According to DFT-PBEsol, a zinc-blende ZnSe(110) slab (film thickness 6.0 Å) has an ionization energy of 5.67 eV. Experimentally, the (110) surface of ZnSe (F-43m) has an ionisation energy of 6.82 eV ((110) face, photothreshold).
According to LDA+U, the (100) surface of Sr2ZrTiO6 in I4/m (8.4 Å film) has a CBM depth below vacuum of 2.84 eV.
At the PBE+D3(BJ) level, ordered In$_{0.25}$Ga$_{0.75}$Te$_{0.5}$Se$_{0.5}$ in P3m1 shows a lattice constant a of 3.999 Å and a lattice constant c of 16.36 Å.
At the DFT-r2SCAN level, a sheet of SnPtSe$_3$S (remark: doubtful) shows an ionization energy of 5.84 eV.
At the DFT-PBEsol level, the (010) surface of Ru5Pt in Pmmn (19.3 Å film) shows a work function φ of 5.31 eV.
According to DFT-PBE, Cs$_2$SiSe$_3$ in C2/m (remark: doubtful: it includes the strain energy of another functional's geometry) has an enthalpy of formation of -1.01 eV atom⁻¹.
According to MACE-MPA-0+D3(BJ) (machine-learned potential), HfSn$_4$S$_{10}$ in C2/m has a Hill-averaged shear modulus G$_H$ of 25.21 GPa, a Young's modulus (Voigt–Reuss–Hill average) of 63.37 GPa and a Poisson's ratio (Hill) of 0.257.
According to SevenNet-0 (machine-learned potential), In8RuP6As3 in Cm (close pair) has a pair binding energy (negative = bound) of 0.078 eV.
At the DFT-PBEsol level, MnV$_2$O$_6$ in C2/m shows a lattice constant a of 9.813 Å, a lattice constant b of 3.431 Å and a lattice constant c of 6.951 Å. Measurements on it find a = 9.301, b = 3.532, c = 6.752 Å (powder XRD, on the paper's own axes).
At the DFT-PBEsol level, TaB$_2$ in Cmmm shows a density of states within about 0.4 eV of the Fermi energy of 0.315 states/eV per atom, a direction-averaged ω$_p$ of 9.170 eV and a (ρλ)_avg over directions of 5.816 10⁻¹⁶ Ω m².
At the DFT-PBEsol level, a MgZn$_2$S$_2$Se(11-20) slab in P3m1 (film thickness 5.9 Å) shows a γ$_{surf}$ of 0.53 J/m².
According to PBE+D3(BJ), As substituting for Te in trigonal Te in P3121 (1 in 27) has an average distance from the impurity site to the 2 nearest atoms of 2.710 Å.